Calculated properties

[BEEF-vdW] Mg2Pd2Sn (Immm): cell volume per atom = 19.5 Å^3/atom
[r²SCAN+rVV10] MgGeAs₂O₈ (C2/m): cell volume per atom = 11.1 Å^3/atom
[DFT (PBEsol)] Tl2PtCl6 (Fm-3m): cell volume per atom = 25.3 Å^3/atom [measured: volume = 25.79 Å³/atom (diffraction)]
[DFT-LDA] LiAgGa₂S₄ (I-42m), +2.4% equibiaxial strain in (001), other strain components zero: calculated smallest direct gap = 1.276 eV
[DFT (PBEsol)] LaScSb (I4/mmm): calculated E_gap = 0.00 eV
[DFT (PBEsol)] AuVO₃ (Cm): ε(0) = 11.0
[HSE06 hybrid DFT] α-GeSe (Pnma) (remark: doubtful: it includes the strain energy of another functional's geometry): ΔEf = -0.20 eV per atom [measured: formation enthalpy = -50.3 kJ/mol (298.15 K)]
[DFT (PBEsol)] ordered Cd₀.₄Zn₀.₆S₀.₆Se₀.₄ (R3m): elastic-constant Debye temperature TD = 257.9 K
[DD-PBE0] Cs2SrMg2S4 (C2/m): calculated E_gap = 4.61 eV
[HSE06 hybrid DFT] InGa₆P₇ (R3m), biaxial ε∥ = +1%, (0001) plane: calculated E_gap = 1.91 eV
[r2SCAN meta-GGA] Ti₄BN₃ (Pm-3m), in the unit cell of Hf₄BN₃: mean nearest-neighbour distance = 2.290 angstrom, mean bond length between the Ti site and its 6 nearest neighbours = 2.290 angstrom
[r2SCAN meta-GGA] K₃Ag₃AsP (R3m): ε(0) = 12.2
[PET-MAD-S 1.6 (machine-learned potential)] ordered Ga₀.₂Sc₀.₂Al₀.₆N (P1): polycrystalline transverse sound velocity = 5.058 km/s, elastic-constant Debye temperature TD = 745.7 K
[HSE12] ordered Mg₀.₅Zn₀.₅Zr₃O (Fm-3m): DOS within ~0.4 eV of EF = 0.651 states/eV per atom, maximum zone-centre phonon frequency ω_max of the modelled cell = 478.9 1/cm
[SevenNet-l3i5 (machine-learned potential)] TiNb₂Mn₃ (P4/mmm): lowest q = 0 optical phonon frequency ν_opt (minus sign if imaginary) = 80.64 1/cm
[HSE06 hybrid DFT] WNb₂CN₂ (Amm2): DOS within ~0.2 eV of EF = 0.044 states/eV per atom